Calculations on ordered SnS1.5Se0.5 (No. 156) ((0001)-plane biaxial strain: +2%, cell clamped out of plane) with PBE0@PBE yield a computed smallest direct gap of 2.545 eV. With PBEsol, we obtain for SnHf3O8 (Immm) a computed smallest direct gap of 2.657 eV. Calculations on ordered Ge1.5Si1.5N4 (No. 44) ((100)-plane biaxial strain: +2.25%, cell clamped out of plane) with PBE yield a computed smallest direct gap of 2.001 eV. With HSE06@PBE, we obtain for pyrochlore Cd2Ta2O7 (+2% uniaxial strain parallel to [110]) a computed smallest direct gap of 4.014 eV. Calculations on BaSrF2Cl2 (No. 74) (+0.75% uniaxial strain parallel to [001]) with r2SCAN yield a computed smallest direct gap of 6.191 eV. Calculations on TiSiN2O (No. 8) with PBE yield a computed smallest direct gap of 2.067 eV. Calculations on RbGaO2 (No. 227) (biaxially strained by -1% in the (001) plane) with PBEsol yield a computed smallest direct gap of 2.571 eV. Calculations on ordered Sc0.5In0.5N (No. 156) with PBE yield a computed smallest direct gap of 1.484 eV. With HSE06@PBE, we obtain for Rb2HfF6 (No. 164) a computed smallest direct gap of 9.295 eV. Calculations on Ba2CaWO6 (I4/m) with LDA yield a computed smallest direct gap of 2.867 eV. Measurements on it find a band gap of 3.6 eV (powder, diffuse reflectance). Calculations on K3Cu3As2 (No. 166) (biaxially strained by -3% in the (0001) plane) with PBEsol yield a computed smallest direct gap of 1.009 eV. Calculations on ordered Sc0.625In0.375N (No. 25) with B3LYP yield a computed smallest direct gap of 2.508 eV. With HSE06@PBE, we obtain for Cd2ZnS2Se (No. 156) a computed smallest direct gap of 1.919 eV. With PBE0@PBE, we obtain for CdZnW2O8 (No. 3) a computed smallest direct gap of 5.427 eV. Calculations on MgZn2O3 (No. 36) with HSE06@PBE yield a computed smallest direct gap of 3.205 eV. As measured, MgZn2O3 (alloy, P63mc) has a band gap of 3.99 eV (film, optical transmission). With HSE06, we obtain for ordered Sn0.2Si0.8C (No. 156) a computed smallest direct gap of 3.195 eV.